Calculated properties

compound	space group	case	theory	remark	result	lab value
monoclinic GaAlO3	C2/m	-	GGA-PBEsol	-	unit-cell parameter a 12.12 Å; lattice constant b 3.000 Å; unit cell dimension c 5.718 Å; calculated density 4.756 g cm⁻³; nearest-neighbor distance averaged over all atoms 1.809 Å; β (conventional cell) 103.5 deg	-
Y4AgHg2In(11-20) surface	R-3m	film 10.3 angstroms in thickness	GGA-PBEsol	-	density of states within about 0.2 eV of the Fermi energy 1.157 states/eV per atom	-
TiWSi4	F222	hafnium substitutional on titanium, on 1 of 6 sublattice sites	GGA-PBE	-	density of states within about 0.4 eV of the Fermi energy 0.337 states/eV per atom	-
HfSTe	-	neutral hafnium monovacancy in a sheet, biaxial strain ε∥ = +2.4%, cell size 36 atoms, pure-element references	GGA-PBEsol	-	energy of formation 4.71 eV	-
AlB2-type TaB2	P6/mmm	tungsten substitutional on tantalum, on 1 of 8 sublattice sites	WC	doubtful: it includes the strain energy of another functional's geometry	ΔE_sub 1.70 eV	-
chalcopyrite CuInS2	-	-	MACE-MPA-0+D3(BJ) (machine-learned potential)	-	V/N 21.1 Å³/atom	volume = 21.22 Å³/atom (diffraction)
K2NiF4-type Ba2PbO4	-	-	HSE06@PBE	-	calculated smallest direct gap 2.778 eV	-
AlGa2BNP3	Pm	-	r²SCAN+D3(BJ)	-	ΔHf -0.47 eV atom⁻¹	-